First-principles data

Compound	Space group	System	measured	Theory	Theoretical band-gap energy [eV]
MoNbVP3	#146	+1.6% biaxial strain in the (0001) plane, other dimensions held	-	HSE06	0.00
AlGa3BAs5	#160	on the lattice of Ga3AlBP5	-	HSE06	1.09
ZrSrF6	#225	-	-	r2SCAN	7.74
MoWO4	#65	-0.75% uniaxial strain along [001]	-	TPSS	0.00
HgNa2Te2	#139	-	-	GW (G₀W₀@PBEsol)	2.07
SiC	#65	+6.75% shear strain between [010] and [100]	unstrained SiC (phase not stated): band gap 3.0 eV (indirect)	vdW-DF3-opt1	0.00
Ga2In4P5As	#156	-	-	r2SCAN+rVV10	0.49
VScO4	#63	on the lattice of AlVO4	unstrained VScO4 (I41/amd): optical gap 3.49 eV (77 K, lowest band of the luminescence excitation spectrum)	PBEsol	2.75